HSE06@PBE gives the (001) facet of AgLiF<sub>4</sub> (P2<sub>1</sub>/c) (film thickness 4.0 Å) a theoretical band-gap energy of 3.75 eV.

HSE predicts that the (001) facet of CdCs<sub>2</sub>F<sub>4</sub> (I4/mmm) (film thickness 14.9 Å) has a theoretical band-gap energy of 5.87 eV.

HSE06@PBE gives the (100) surface of In3Ga2AlP6 (C2) (18.0 Å film) a theoretical band-gap energy of 1.86 eV.

GGA-PBEsol gives GaAg<sub>2</sub>Ba (R-3m) a theoretical band-gap energy of 0.00 eV.

HSE06@PBE predicts that the (110) facet of 3C-carborundum (F-43m) (H-terminated 9.3 Å slab) has a theoretical band-gap energy of 2.97 eV. When bulk SiC (β (cubic, diamond-type), F-43m) is measured, the band gap is 2.2 eV.

WC predicts that a (010)-oriented slab of iron diantimonide (FeSb<sub>2</sub>) (roughly 10 angstroms thick) has a theoretical band-gap energy of 0.00 eV.

GGA-PBE predicts that the (10-10) facet of 3R-RhCuO<sub>2</sub> (film thickness 5.4 Å) has a theoretical band-gap energy of 0.00 eV. Experimentally, RhCuO2 (R-3m) has an optical gap of 1.9 eV (roughly, at an unstated temperature, by diffuse reflectance, on a powder).

AM05 gives ordered Mg<sub>0.75</sub>Cd<sub>0.25</sub>O (P3m1) a theoretical band-gap energy of 1.23 eV.

GGA-PBE predicts that the (0001) facet of quartz (silicon dioxide) (P3<sub>1</sub>21) (film thickness 7.4 Å) has a theoretical band-gap energy of 3.48 eV. Experiment gives bulk SiO2 (quartz, P3121) a band gap of 9.0 eV (approximate).

HSE06@PBE gives α-LiGaO2 (R-3m) a theoretical band-gap energy of 6.18 eV. Measurements on LiGaO2 (orthorhombic, Pna21) find a band gap of 5.6 eV.

HSE06@PBE predicts that ZnAg<sub>2</sub>SiSe<sub>4</sub> (I-4) has a theoretical band-gap energy of 1.72 eV.

GGA-PBE predicts that the (101) facet of strontium iron arsenide (SrFe<sub>2</sub>As<sub>2</sub>) (I4/mmm) (film thickness 3.8 Å) (remark: doubtful: the gap is so narrow that the bands may be crossed or inverted) has a theoretical band-gap energy of 0.14 eV.

HSE06@PBE gives a free-standing 2D crystal of ordered In<sub>0.5</sub>Ga<sub>0.5</sub>S a theoretical band-gap energy of 2.98 eV.

rVV10 gives Ti4PdPt3Si4 (P-43m) a theoretical band-gap energy of 0.85 eV.

HSE06@PBE gives ZrHfO4 (I-4m2) a theoretical band-gap energy of 5.99 eV.

optB88-vdW predicts that the (010) facet of AlGaScN<sub>3</sub> (Imm2) (film thickness 6.6 Å) has a theoretical band-gap energy of 1.93 eV.

WC predicts that a sheet of SnPb3Te2Se2 has a theoretical band-gap energy of 0.84 eV.

DFT-LDA gives the (110) facet of AlRu<sub>2</sub>Ta (P4/mmm) (film thickness 6.6 Å) a theoretical band-gap energy of 0.00 eV.

GGA-PBEsol gives MnFeCo6Si8 (R3) a theoretical band-gap energy of 0.00 eV.

optB88-vdW gives TaSi (Fm-3m) a theoretical band-gap energy of 0.00 eV.

HSE06@PBE predicts that InGaAl2N4 (P3m1) has a theoretical band-gap energy of 2.15 eV.

r²SCAN+D4 gives Al<sub>2</sub>InSb<sub>3</sub> (I-4m2) a theoretical band-gap energy of 1.23 eV.

GGA-PBEsol predicts that ZrSiO4 (I41/amd) has a theoretical band-gap energy of 4.69 eV. Experiment gives it a band gap of 7.1 eV (estimate from synchrotron-excited luminescence spectra).

MS2 gives the (111) facet of fcc ruthenium metal (film thickness 13.0 Å) a theoretical band-gap energy of 0.00 eV. When bulk Ru (phase not stated) is measured, the band gap is 0 eV (a metal, no gap).